Computed values

Calculations on monoclinic Ni2Pt2Fe (No. 12) with HSE06 yield a calculated band gap of 0.00 eV.
Calculations on orthorhombic CuRhRuNb (No. 47) with HSE06 yield a calculated band gap of 0.00 eV.
Calculations on zircon-type ScVO4 (I41/amd) with TPSS yield a calculated band gap of 2.70 eV. In the lab, it shows an optical gap of 3.49 eV (77 K, lowest band of the luminescence excitation spectrum).
With HSE06, we obtain for monoclinic ZrSrP2O8 (No. 12) a calculated band gap of 5.93 eV.
Calculations on monoclinic ordered PbSe0.25S0.5Te0.25 (No. 12) with HSEsol yield a calculated band gap of 0.71 eV.
With r2SCAN, we obtain for trigonal Al3P2As (No. 156) a calculated band gap of 1.69 eV.
With DD-r2SCANH, we obtain for Ruddlesden-Popper distrontium titanate (+2.4% [110]/[001] shear strain) a calculated band gap of 4.30 eV. When unstrained Sr2TiO4 (I4/mmm) is measured, the band gap is 3.5 eV (powder, UV-Vis against BaSO4).
With HSE06, we obtain for RbGaBiH (P3m1) a calculated band gap of 0.33 eV.
Calculations on cubic Ag3SbO4 (No. 218) (ε_[110] = -2%, uniaxial) with HSE12 (remark: doubtful) yield a calculated band gap of 1.19 eV.
With HSE06, we obtain for monoclinic TiSrF5 (No. 15) a calculated band gap of 3.26 eV.
With HSE06, we obtain for trigonal SnTiHfO6 (No. 149) (at p = 3 GPa) a calculated band gap of 3.71 eV.
With LAK, we obtain for rhombohedral ordered Ti0.5Hf0.5C (No. 166) a calculated band gap of 0.00 eV.
Calculations on orthorhombic Ni2MgCa2 (No. 71) with LDA yield a calculated band gap of 0.00 eV.
Calculations on monoclinic GaCl2I (No. 12) (at p = 6 GPa) with HSE06+D3 yield a calculated band gap of 4.13 eV.
With HSE06, we obtain for ZnGe (C2/m) a calculated band gap of 0.00 eV.
With B1WC, we obtain for orthorhombic AlGa5P4Sb2 (No. 25) (under biaxial strain of -1.5% in the (001) plane) a calculated band gap of 1.06 eV.